DFT results

With r²SCAN+D4, we obtain for triclinic VTe4I (P-1, No. 2) a formation enthalpy of -0.25 eV per atom.
Calculations on HgMnBr4 (R-3m) with r²SCAN+U+rVV10 yield a formation enthalpy of -0.89 eV per atom.
Calculations on hexagonal LiCeGe (P-62m, No. 189) with DFT (r2SCAN) yield a formation enthalpy of -0.73 eV per atom.
Calculations on trigonal Li2Be3Si (P312, No. 149) with DFT (r2SCAN) yield a formation enthalpy of -0.02 eV per atom.
Calculations on triclinic Hg2GaTe3I (P1, No. 1) with r²SCAN+rVV10 yield a formation enthalpy of -0.30 eV per atom.
With DFT (r2SCAN), we obtain for orthorhombic LaZn2 (Imma, No. 74) a formation enthalpy of -0.40 eV per atom. As measured, it has a formation enthalpy of -101.1 kJ/mol (powder, 298 K, solution calorimetry in liquid tin).
With r²SCAN+U, we obtain for NaSrFeF6 (P3) a formation enthalpy of -3.25 eV per atom.
Calculations on klockmannite CuSe (P63/mmc, No. 194) with r²SCAN+rVV10 yield a formation enthalpy of -0.17 eV per atom. In experiments on it, the formation enthalpy is -39.6 kJ/mol, or -0.205 eV per atom (at 298 K, by calorimetry).
With DFT (r2SCAN), we obtain for tetragonal SrGa2Se4 (P4/nbm, No. 125) a formation enthalpy of -1.23 eV per atom.
With DFT (r2SCAN), we obtain for tetragonal Pd4CuInSi (P4/mmm, No. 123) a formation enthalpy of -0.53 eV per atom.
Calculations on monoclinic RbK2CuS2 (C2/c, No. 15) with r²SCAN+rVV10 yield a formation enthalpy of -1.07 eV per atom.
With DFT (PBEsol), we obtain for cubic LiYAuTl (F-43m, No. 216) a formation enthalpy of -0.57 eV per atom.
Calculations on trigonal BaRhIrP2 (P3121, No. 152) with DFT (r2SCAN) yield a formation enthalpy of -1.02 eV per atom.
Calculations on cubic TiRhPdGa (F-43m, No. 216) with DFT (r2SCAN) yield a formation enthalpy of -0.76 eV per atom.
With hybrid DFT (HSE06), we obtain for rhombohedral RbGeCl3 (R3m, No. 160) a formation enthalpy of -1.37 eV per atom.
Calculations on Mn3MoO6 (R3) with r²SCAN+U yield a formation enthalpy of -2.01 eV per atom.
With DFT (r2SCAN), we obtain for tetragonal ScMgH4 (P4/mmm, No. 123) a formation enthalpy of -0.45 eV per atom.
With r²SCAN+rVV10, we obtain for trigonal In4Ge3Se5I2 (P3m1, No. 156) a formation enthalpy of -0.48 eV per atom.
Calculations on cubic LiRhPtAl (F-43m, No. 216) with DFT (PBEsol) yield a formation enthalpy of -0.85 eV per atom.
With r²SCAN+rVV10, we obtain for Ba2Ga2I (P63/mmc) a formation enthalpy of -1.08 eV per atom.
With r²SCAN+rVV10, we obtain for tetragonal BaMgGeH (P4/nmm, No. 129) a formation enthalpy of -0.51 eV per atom.
Calculations on orthorhombic Cs2BaO2 (Pbcn, No. 60) with r²SCAN+rVV10 yield a formation enthalpy of -1.80 eV per atom.
With DFT (r2SCAN), we obtain for monoclinic ThSn2O6 (C2/m, No. 12) a formation enthalpy of -2.56 eV per atom.
Calculations on cubic LiNbIrIn (F-43m, No. 216) with DFT (r2SCAN) yield a formation enthalpy of -0.52 eV per atom.